We ran r2SCAN on LaNiAsO (space group #129) and found that its V/N is 17.4 Å3/atom. When NiV$_{2}$Te$_{2}$O$_{10}$ (space group #2) is calculated with r2SCAN+U, the V/N is 11.9 Å3/atom. In the lab, it shows a volume of 11.92 Å³/atom (293 K, diffraction). When LiFeAs2O7 (space group C2) is calculated with r2SCAN+U, the V/N is 11.7 Å3/atom. We ran PBE+U on LaMn$_{3}$V$_{4}$O$_{12}$ (space group #12) and found that its V/N is 10.9 Å3/atom.